DFT results

Crystal & Symmetry & Case & Theory & Remark & Volume [Å³ per atom] & measured \\
\hline
AlB3N4 & P3m1 & +2% biaxial strain in the (11-20) plane & PET-MAD-S 1.6 (machine-learned potential) & - & 7.3 & - \\
As1 In2 Sb1 & R3m & - & PBE & - & 33.3 & - \\
rock-salt HgTe & Fm-3m & initial space group R-3m & PET-OMat-S (machine-learned potential) & - & 29.1 & HgTe (F-43m): volume 33.50 Å³/atom (diffraction) \\
Nb4VN5 & C2/m & - & PET-OMat-S (machine-learned potential) & not the ground state & 10.7 & - \\
Al2 Ga2 In1 N6 Sc1 & Cm & (100) in-plane biaxial strain of -0.5% & MACE-MPA-0 (machine-learned potential) & - & 12.4 & - \\
Cd6S5Se & P3m1 & - & PET-MAD-S 1.6 (machine-learned potential) & - & 25.9 & - \\
ScTaPb2Ge2 & C2 & +3% biaxial strain in the (100) plane & CHGNet 0.3.0 (machine-learned potential) & - & 22.4 & - \\
Mo4 Ta1 Ti1 & P2/m & (001) in-plane biaxial strain of -1.5% & PET-OMAD-S (machine-learned potential) & - & 15.4 & - \\